Formula  Symmetry  System  Functional  Remark  Result  experimental value
BeB2C2  Pmmn  neutral B-on-C antisite (site 1 of 3), 40-atom cell, from the pure elements  MS0  doubtful: it includes the strain energy of another functional's geometry  defect formation enthalpy ΔH_f 2.65 eV  -
Ag2CaS2  P-3m1  -  r2SCAN meta-GGA  -  mean atomic volume 20.7 Å³/atom  -
In3GaO6  R-3  Mg substituting for Ga (site 1 of 2), 1 in 4  DFT (PBEsol)  -  cell spin magnetic moment 1 μ_B; largest on-site spin moment 0.056 μ_B  -
AgCuLa2  Pmn2_1  gold-on-silver substitution, sublattice concentration 1/8  r²SCAN+D3(BJ)-ATM+SOC  -  density of states N(E) averaged over approximately E_F ± 0.4 eV 0.859 states/eV per atom  -
AgAlS2  P3m1  Na substituting for Ag, 25% Na  HSE06 hybrid DFT  -  computed widest DOS gap near the Fermi level E_F 2.878 eV; computed energy of the lowest unoccupied state relative to the highest occupied state 2.878 eV  undoped AgAlS2 (I-42d): band gap = 3.13 eV (single crystal, room-temperature gap)
IrNi2Sb6  P-31m  (11-20) surface, 6.6 Å film  PBEsol+DMFT  -  maximum long-time d-shell magnetic moment in the paramagnetic phase 0.042 μ_B; largest instantaneous d-shell magnetic moment 0.958 μ_B; quasi-particle mass in units of the bare band mass 1.065  -
Pd2SnTi2  R-3m  (10-11) surface plane, 7.4 Å thin film  DFT (PBEsol)  -  specific surface energy 1.81 J/m2  -
AsBaCaCdP  Cmc2_1  (110) surface plane, 12.7 Å thin film  BEEF-vdW  doubtful: it includes the strain energy of another functional's geometry  specific surface energy 0.85 J/m2  -
RuI3  P63/mcm  neutral O interstitial, 24-atom cell  PBEsol+DMFT  -  largest instantaneous d-shell magnetic moment 1.415 μ_B  -
Y3GeC  Cmcm  (100) surface, 7.4 Å film  r2SCAN meta-GGA  doubtful: the cells may differ in a second way, such as a distortion that only some of them made, so their differences needn't come from the stated change  WF 2.67 eV  -
P2Pd8Sb  C2/m  -  r²SCAN+SOC  doubtful: it includes the strain energy of another functional's geometry  E_f -0.49 eV/atom  -
Br2Cl4Rb2Ru  I4/mmm  (100) surface plane, 3.6 Å thin film  HSE06 hybrid DFT  -  computed E_gap 1.90 eV  -
RuSb3Zr5  P6_3/mcm  neutral antisite ruthenium on the zirconium sublattice (7-fold site), 36-atom supercell, referenced to the pure elements  PET-MAD-S 1.6 (machine-learned potential)  -  defect formation enthalpy ΔH_f 1.82 eV  -
HLi3O4Te  P2_1/m  neutral antisite lithium on the tellurium sublattice, 36-atom host supercell  DD-r²SCANH  -  computed energy of the lowest unoccupied state relative to the highest occupied state 4.009 eV; cell spin magnetic moment 3 μ_B; largest on-site spin moment 1.002 μ_B  -
InOSr3  P6_3/mmc  (11-20) surface plane, 10.9 Å thin film  r2SCAN meta-GGA  -  specific surface energy 0.76 J/m2  -
HfSSe2TeTi  Pm  -  PET-MAD-S 1.6 (machine-learned potential)  doubtful: it includes the strain energy of another functional's geometry  E_mix (ref. Hf2SSe2Te and Ti2SSe2Te, both Pm) 4.944 meV per atom  -